Calculated properties

Calculations on Mo8FeW (P-1) with HSE06 (remark: not the ground state) yield a net magnetization of 0.3 μ_B/atom.
Calculations on Ge2STe (Cm) (-1% (001) biaxial strain) with PET-MAD-S 1.6 (machine-learned potential) (remark: doubtful: it relaxed to a cell whose proportions differ from the given one's by over 8%) yield a direction-averaged lattice contribution to the thermal conductivity at room temperature of 2.037 W/(m·K) and an average lattice thermal conductivity of the isotopically pure crystal at room temperature of 2.061 W/(m·K).
With PBEsol+D3, we obtain for BaPbS2 (Pm) a V/N of 29 Å3/atom.
Calculations on Hf2Zr3NbN6 (P-6m2) with PET-OMAD-S (machine-learned potential) yield a C44 of 132.5 GPa, a ν_VRH of 0.255, a speed of sound (longitudinal, polycrystalline) of 6.668 km s⁻¹, a transverse acoustic velocity vT in polycrystalline form of 3.824 km s⁻¹ and a θD from elastic constants of 562.3 K.
In the lab, BaIn2O4 (P21/c) shows a volume of 14.68 Å³/atom (diffraction). With PBEsol, we obtain for BaIn2O4 (P6_322) a V/N of 19 Å3/atom.
With r2SCAN, we obtain for MgZrIrGa (F-43m) a V/N of 16 Å3/atom.
Calculations on YRbO2 (R-3m) with PBEsol yield a median energy of optical transitions of 7.851 eV.
Measurements on SiO2 (C2221) at ambient pressure find a volume of 15.08 Å³/atom (diffraction). With r2SCAN, we obtain for orthorhombic tridymite (silica) (C222_1) (under 4.5 GPa) a V/N of 13 Å3/atom.
Calculations on PdNi3Si4 (Amm2) (-2% (100) biaxial strain) with r²SCAN+rVV10 yield a calculated energy band gap of 0.0 eV.
Calculations on double perovskite NaLa2TaO6 ([010]–[100] shear strain: +0.75%) with r²SCAN+SOC yield a calculated minimum direct band gap of 4.626 eV.
In experiments on InN (F-43m), a = 4.98 Å (cubic, 300 K) and the density is 6.97 g/cm³ (cubic, X-ray). With r2SCAN, we obtain for InN (indium nitride) (F-43m) a cell parameter a of 4.999 Å, a crystallographic density Dx of 6.849 g/cm3, an average nearest-neighbor distance ⟨dNN⟩ of 2.165 Å, a shortest N–X distance (X in the first shell) of 2.165 Å and a distance from N to its farthest first-shell neighbor of 2.165 Å.
With PBEsol, we obtain for CdZnO2 (C222) a wavenumber of the lowest-lying optical phonon at the Brillouin zone centre (negative if imaginary) of 71.36 cm^-1.
Calculations on MgZr2Si (P4/mmm) with r2SCAN yield a crystallographic density Dx of 5.064 g/cm3, an average nearest-neighbor distance ⟨dNN⟩ of 2.994 Å, a cell parameter a of 4.299 Å, a length of lattice vector c of 4.167 Å and an average Si-site bond length (12 nearest neighbors) of 3.009 Å.
Calculations on InAl3P3As (P3m1) with PET-MAD-S 1.6 (machine-learned potential) yield a V/N of 22 Å3/atom.
Calculations on MoCu2 (R-3m) with PET-MAD-S 1.6 (machine-learned potential) yield a C11 of 208.2 GPa, a C12 of 212.8 GPa, a C13 of 87.48 GPa, a C33 of 281.6 GPa and a C44 of 37.12 GPa.
Calculations on Rb2Cs2OBr2 (I4/mmm) with BLYP+D3 (remark: doubtful: the gap is so narrow that the bands may be inverted) yield a direction-averaged hole mass mh (harmonic mean) of 0.892 mₑ.
With r2SCAN, we obtain for NbW3Ti2C3 (P3m1) (at the lattice parameters of NbW3Mo2C3) an average nearest-neighbor distance ⟨dNN⟩ of 2.129 Å and an average Ti-site bond length (3 nearest neighbors) of 2.125 Å.
With rigid-ion Morse (force field), we obtain for Ba3GeO5 (P-43m) (remark: without LO-TO splitting) a top zone-centre optical mode of 878 cm^-1.
With r²SCAN+SOC, we obtain for CaIrSn (P4/nmm) (under 6 GPa) a V/N of 22 Å3/atom.
With LDA, we obtain for theta-alumina (+2% biaxial (001) strain at constant perpendicular cell length) a strain energy per atom of 9.971 meV per atom and a mean in-plane stress (negative in compression) of 8.858 GPa.
Calculations on Ir2PtCuAl2 (C2) with SOGGA11 yield an E_f of -0.5 eV/atom.
Calculations on V5Ir (Cmmm) with optPBE-vdW yield a V/N of 13 Å3/atom.
Calculations on MgAlGaSnAs4 (I-4) with optB86b-vdW yield an E_f of -0.3 eV/atom.
With r2SCAN, we obtain for CaCu2SiSe4 (I-42m) an electron effective mass of 0.18 mₑ.